Crystal  Space group  Theory  Calculated bandgap [eV]  experimental value
orthorhombic LaS3Sb  Pnma, no. 62  HSE06  1.60  -
monoclinic Mg3S2Se  Cc, no. 9  HSE06  4.08  -
monoclinic AuBr4Tl  C2/c, no. 15  HSE06  2.10  -
monoclinic O2Sr  C2/c, no. 15  r2SCAN+rVV10  3.60  -
tetragonal Ag2BeSiTe4  I-4, no. 82  HSE06  1.78  -
A15 AlNb3  Pm-3n, no. 223  r2SCAN+rVV10  0.00  band gap 0 eV (a metal, no gap)
C6O2F4  P21/c  an optimally tuned hybrid  4.59  -
double perovskite Cs2NaScCl6  Fm-3m  HSE06  5.54  -
tetragonal Mg2O3Zn  I4/mmm, no. 139  HSE06  4.33  -
monoclinic Nb3O20TaV4  Pm, no. 6  HSE06  3.33  -
monoclinic Mo7W5  P2/m, no. 10  r2SCAN  0.00  -
orthorhombic Au2CaSi  Cmcm, no. 63  r2SCAN  0.00  -
RhSnTe  Pbca  HSE06  0.40  -
tetragonal Cu3Se4Si  I-42m, no. 121  HSE06+D3  0.00  -
ilmenite-type GeMgO3  R-3, no. 148  DD-RSH-CAM with spin-orbit coupling  7.67  GeMgO3 (Pbca): optical gap 5.68 eV (polycrystal, 295 K, diffuse reflectance)
triclinic Al8Be7FeN24Si8  P1, no. 1  HSE06  3.50  -
tetragonal Ga9Ru5Y2  I4/mmm, no. 139  r2SCAN  0.00  -
tetragonal GaLiSe4Zn2  I-42m, no. 121  HSE06  2.81  -
chalcopyrite AgGaTe2  -  evGW0  1.53  band gap 1.32 eV (chalcopyrite, 298 K, direct)
tetragonal ordered Mg0.8Hg0.2S  I4/m, no. 87  HSE06  1.46  -
Li3CoMn2O6  C2  r2SCAN+U  1.38  -
monoclinic MgNiO6Si2  C2/c, no. 15  HSE06  5.78  -
GdPt2Zn3  P6/mmm  r2SCAN  0.00  -
cubic C15Mg32Sn  Im-3m, no. 229  HSE06  0.81  -